| compound | space group | system | theory | remark | result | measured |
|---|---|---|---|---|---|---|
| monoclinic ScLuAl2O6 | No. 14 | - | DFT-r2SCAN | - | shortest distance from Al to its first shell of neighbours 1.734 Å; longest distance from Al to its first shell of neighbours 1.865 Å | - |
| Fe4GeSi3 | R3 | +1% biaxial strain in the (0001) plane | DFT-PBEsol | - | lattice constant a 6.340 Å; lattice constant c 7.709 Å; density 7.059 g/cm³; mean distance to the nearest neighbour 2.290 Å; shortest distance from Ge to its first shell of neighbours 2.302 Å; longest distance from Ge to its first shell of neighbours 2.795 Å | - |
| tetragonal CuCl2 | No. 123 | - | PBE+D4 | - | density of states within about 0.2 eV of the Fermi level 0.552 states/eV per atom; mean Fermi velocity 4.297 10⁵ m/s; energy relative to the R-3m structure 186.1 meV/atom | - |
| rhombohedral ordered NaTa0.5Nb0.5O3 | No. 148 | - | DFT (LDA) | - | energy of formation -2.94 eV/atom | - |
| yavapaiite-type BaMoP2O8 | - | - | DFT-PBEsol | doubtful | density of states within about 0.4 eV of the Fermi level 0.244 states/eV per atom; spin polarisation near the Fermi level 99.19 % | - |
| orthorhombic Ti3VO8 | No. 65 | - | DFT-PBE | doubtful | density of states within about 0.4 eV of the Fermi level 0.283 states/eV per atom; spin polarisation near the Fermi level 89.13 % | - |
| rhombohedral AuAsO2 | No. 166 | - | PET-OMat-S (machine-learned potential) | - | shear modulus (Hill average) 22.28 GPa; Young's modulus (Hill average) 62.39 GPa; elastic constant C11 123.6 GPa; elastic constant C12 61.65 GPa; elastic constant C13 101.0 GPa; elastic constant C33 270.3 GPa | - |
| anti-NiAs-type NbN | - | - | DFT-PBE | without LO-TO splitting | top optical phonon 639 cm-1 | - |
| hexagonal SnWS4 | No. 187 | - | LAK | - | calculated band gap 0.26 eV | - |
| SnSb2Te4 | - | freestanding sheet | DFT-PBE | - | calculated band gap 0.67 eV | - |
| monoclinic ordered CoGe0.25Si0.75 | No. 4 | at 2.5 GPa | DFT-PBEsol | - | calculated band gap 0.00 eV | - |
| wurtzite InN | - | - | PET-MAD-S 1.6+D3(BJ) (machine-learned potential) | - | volume 15.4 Å³/atom | volume = 15.39 Å³/atom (diffraction) |